- C₃Si₂Ti (space group P3m1), +1% isotropic strain within the (101̄0) plane: DFT (PBEsol) energy relative to the unstrained cell 2.976 meV/atom, mean in-plane stress, positive in tension 4.285 GPa
- AlGaN₂ (space group R3m): DFT (PBEsol) (remark: without LO-TO splitting) highest zone-center phonon frequency 777 cm-1
- Ag₅Sn (space group P6̄2m), +2% (0001) biaxial strain, out-of-plane dimension fixed: PET-OMat-S (machine-learned potential) lowest optical phonon at the zone centre (negative if imaginary) 47.19 cm⁻¹
- LaScPt2Zn (space group I-4m2), +3% biaxial strain in the (001) plane: DFT (PBEsol) density of states within about 0.2 eV of the Fermi level 0.743 states/eV per atom, energy relative to the unstrained cell 13.34 meV/atom, mean in-plane stress, positive in tension 3.381 GPa
- GeSY₂ (space group R3̄m): hybrid DFT (HSE06) volume 23.5 Å³/atom
- MoNbSeTe₃ (space group P3m1): DFT (r2SCAN) theoretical band gap 0.00 eV
- AsRhTi (space group P6̄2m): hybrid DFT (HSE06) formation energy -1.05 eV/atom
- full-Heusler AlFe₂Ta, +2.4% isotropic strain within the (110) plane: mBEEF energy relative to the unstrained cell 21.11 meV/atom, mean in-plane stress, positive in tension 11.04 GPa
- Al₂CS (space group P4̄m2), under an applied pressure of 3 GPa: DFT (r2SCAN) volume 14.8 Å³/atom
- Pt₃S₆Se₂ (space group P1): hybrid DFT (HSE06) theoretical band gap 0.00 eV
- BeHg₃S₂Se₂ (space group Fmm2): hybrid DFT (HSE06) lowest optical phonon at the zone centre (negative if imaginary) 27.51 cm⁻¹
- BiO₄Ta (space group Cm): DD-PBE0 theoretical band gap 4.67 eV; vs lab value: BiO4Ta (P-1): band gap 3.06 eV (powder, UV-vis diffuse reflectance)
- GeMn₃ (space group I4/mmm), +1% (100) biaxial strain, out-of-plane dimension fixed: EV93 (remark: not the ground state) density of states within about 0.2 eV of the Fermi level 0.535 states/eV per atom, mean Fermi velocity 2.937 10⁵ m/s, spin polarisation near the Fermi level -33.25 %, largest spin moment on one atom 2.064 μB; vs lab value: unstrained GeMn3 (D0_22, I4/mmm): ordered moment 3.3 μB (for Mn, 298 K, composition Mn3.4Ge, site I, alternative solution)
- PtS (space group R3m): DFT (r2SCAN) (remark: without LO-TO splitting) highest zone-center phonon frequency 376 cm-1
- Heusler CuRh₂Sn: DFT (PBEsol) density of states within about 0.2 eV of the Fermi level 0.399 states/eV per atom, mean Fermi velocity 5.160 10⁵ m/s, shear modulus (Hill average) 72.31 GPa, Young's modulus (Hill average) 194.1 GPa, elastic constant C11 254.4 GPa, elastic constant C12 180.0 GPa
- KLiTe (space group P-6m2): SevenNet-0 (machine-learned potential) elastic constant C44 7.64 GPa, Poisson's ratio (Hill average) 0.265, longitudinal speed of sound in a polycrystal 3.412 km/s, transverse speed of sound in a polycrystal 1.928 km/s, elastic Debye temperature 202.1 K